First-principles data

Q: What does r2SCAN+rVV10 give for tetragonal NiCu2Al (space group P4/mmm)?
A: The cell volume per atom is 12 Å³ per atom.

Q: What does DFT (r2SCAN) give for BaCaPtGa (space group R3m)?
A: The cell volume per atom is 33 Å³ per atom.

Q: What does DFT (r2SCAN) give for tetragonal RhCd2 (space group P4/mmm)?
A: The cell volume per atom is 21 Å³ per atom.

Task: estimate the r2SCAN+rVV10 result for In2AlNSb2 (space group P3m1) (at 4 GPa).
Answer: cell volume per atom 24 Å³ per atom

Task: estimate the hybrid DFT (HSE06) result for In2GaBi3 (space group Cm).
Answer: cell volume per atom 28 Å³ per atom

Q: What does Stillinger-Weber (force field) give for rhombohedral Hg3Zn2Te5 (space group R3m)?
A: The cell volume per atom is 31 Å³ per atom.

Task: estimate the DFT (r2SCAN) result for tetragonal RuPdGa2 (space group P4/mmm).
Answer: cell volume per atom 14 Å³ per atom

Task: estimate the hybrid DFT (HSE06) result for trigonal Y2ZrN3 (space group P-3m1).
Answer: cell volume per atom 13 Å³ per atom

Task: estimate the PET-OMAD-S (machine-learned potential) result for rhombohedral Al4C3 (space group R-3m).
Answer: cell volume per atom 11 Å³ per atom
As measured, it has a volume of 11.42 Å³/atom (diffraction).

Q: What does hybrid DFT (HSE06) give for epsilon-Bi2O3 (space group Pccn) (-1.5% biaxial strain in the (100) plane)?
A: The cell volume per atom is 19 Å³ per atom.
Experimentally, unstrained Bi2O3 (Pccn) has a volume of 17.62 Å³/atom (293 K, diffraction).

Task: estimate the PET-OMat-S (machine-learned potential) result for monoclinic InAl2P2Sb (space group Cm).
Answer: cell volume per atom 25 Å³ per atom

Task: estimate the hybrid DFT (HSE06) result for B2NP (space group P-4m2).
Answer: cell volume per atom 9 Å³ per atom